Computed values

PBE+D3(BJ) run on ZrO2 (space group P-3m1, no. 164), N replacing O, dopant: N, 5.56% finished: calculated widest gap near the Fermi level = 2.486 eV, calculated gap between filled and empty levels = 0.322 eV; vs experiment: undoped ZrO2 (phase not stated): band gap = 5.8 eV (indirect)
DFT-LDA run on Ge3C (space group P3m1) finished: lattice constant a = 3.554 Å, lattice constant c = 6.072 Å
rev-vdW-DF2 run on ReAg2Cl6 (space group R-3), neutral Re vacancy, 36-atom cell finished: mean outward shift of the defect site's first shell of neighbours = 0.361 Å, largest shift of a host atom = 1.182 Å
r²SCAN run on RhPtAl2 (space group P4/mmm, no. 123), (110) surface plane, 11.0 Å thick finished: density of states within about 0.2 eV of the Fermi level = 0.343 states/eV per atom
GGA-PBE run on Hg3SSeTe (space group P3m1, no. 156), (11-20) surface plane, 4.5 Å thick finished: surface energy = 0.06 J/m²
r²SCAN+rVV10 run on brucite-type H2NiO2, two-dimensional structure, 2-layer stack finished: height between the outermost atoms = 8.422 Å, mean spacing of the layers = 4.473 Å
GGA-PBEsol run on Ge3Si5 (space group Pmm2, no. 25) finished: lattice constant a = 3.906 Å, lattice constant b = 3.915 Å, lattice constant c = 11.04 Å
r²SCAN run on HPbOBr (space group Pnma, no. 62), (100) surface plane, 3.6 Å thick finished: surface energy = 0.33 J/m²
r²SCAN run on NbN (space group I4_1md, no. 109), (110) surface plane, 5.1 Å thick finished: surface energy = 2.96 J/m²
r²SCAN run on Ta3WN4 (space group Imm2, no. 44), (100) surface plane, 5.8 Å thick finished: mean distance to the nearest neighbour = 2.097 Å, distance between the film's outermost nuclei = 4.237 Å, shortest distance between two atoms = 2.035 Å
GGA-PBE run on ZrIn3N4 (space group Pm-3m, no. 221) finished: shear modulus (Hill average) = 64.66 GPa, Young's modulus (Hill average) = 171.4 GPa, highest zone-centre vibration of the computed cell = 443.1 cm⁻¹, energy of mixing from InN and ZrN in the Fm-3m structure = 138.8 meV/atom, Poisson's ratio (Hill average) = 0.325, longitudinal speed of sound in a polycrystal = 5.675 km/s
GGA-PBEsol run on In2AlSb2As (space group Imm2, no. 44), (010) surface plane, 19.9 Å thick finished: ionization energy = 4.59 eV
MACE-MPA-0+D3(BJ) (machine-learned potential) run on BiSbTe3, two-dimensional structure finished: mean in-plane Young's modulus of the sheet = 45.01 N/m
GGA-PBE run on ZrTiInC (space group P-6m2, no. 187), neutral In vacancy (next to 6 In and 6 Zr), 32 atoms per supercell finished: density of states within about 0.4 eV of the Fermi level = 0.443 states/eV per atom
AM05 run on HfNi2Si2 (space group I4/mmm, no. 139), ε_biaxial = -1.6%, strain plane (001) finished: density of states within about 0.4 eV of the Fermi level = 0.549 states/eV per atom
HSE06@PBE run on Si3GeSn2 (space group Imm2, no. 44), (100) surface plane, H-capped slab of thickness 8.2 Å finished: electron affinity = 3.32 eV
HSE run on CdSnCl6, neutral Cl antisite on the Sn site in a sheet, 32 atoms per supercell finished: ionization energy = 8.23 eV
GGA-PBE run on In3GaN4 (space group Pm, no. 6) finished: volume = 14.9 Å³ per atom
GGA-PBE run on WRu3O8 (space group P2/m, no. 10), neutral O vacancy (site 2 of 4), 24-atom supercell, referenced to the pure elements finished: formation energy = 3.48 eV
HSE06@PBE run on SiGe (space group R-3m, no. 166), (11-20) surface plane, H-capped slab of thickness 5.9 Å finished: calculated smallest direct gap = 2.129 eV
DFT-LDA run on KAlTe2 (space group I4/mcm, no. 140), (101) surface plane, 5.3 Å thick (remark: doubtful: it includes the strain energy of another functional's geometry) finished: surface energy = 0.23 J/m²
HSE06@PBE run on BeZnSe2 (space group P3m1, no. 156), (11-20) surface plane, 3.9 Å thick finished: ionization energy = 6.93 eV
GGA-PBEsol run on Fe2PtNi (space group Pmmm, no. 47) finished: formation energy = -0.12 eV per atom
GGA-PBEsol run on B2 BeNi finished: density of states within about 0.2 eV of the Fermi level = 0.474 states/eV per atom, mean Fermi velocity = 4.593 10⁵ m/s
PBE+D3 run on SnSiO4 (space group Cmmm), In substituting for Sn, 1 in 4 (remark: doubtful: it includes the strain energy of another functional's geometry) finished: substitution energy = 1.96 eV
MACE-MPA-0 (machine-learned potential) run on ZnSnN2 (space group P-6m2, no. 187), (11-20) surface plane, 5.4 Å thick finished: surface energy = 1.08 J/m²
GFN1-xTB (tight binding) run on Pb6CdHgSe2Te6 (space group Imm2) finished: transverse speed of sound in a polycrystal = 1.981 km/s, elastic Debye temperature = 215.4 K
HSE06@PBE run on In3AlP4 (space group Cm, no. 8), (010) surface plane, 4.1 Å thick finished: calculated smallest direct gap = 2.692 eV; vs experiment: In3AlP4 (alloy, P63mc): band gap = 2.05 eV (nanostructure, 300 K, cathodoluminescence)
DFT-LDA run on InGa3As4 (space group Amm2, no. 38), Hg replacing In, 1 out of 4 (remark: doubtful: it includes the strain energy of another functional's geometry) finished: substitution energy = 1.09 eV
PET-OMat-S (machine-learned potential) run on InY2AlN4 (space group P3m1) finished: volume = 15.9 Å³ per atom
GGA-PBEsol run on beta-ThNi2P2, Ba replacing Th, dopant: Ba, 25% finished: density of states within about 0.4 eV of the Fermi level = 0.409 states/eV per atom
LAK run on GaAl2Sb3 (space group Imm2), (010) surface, 13.1 Å film finished: ionization energy = 4.88 eV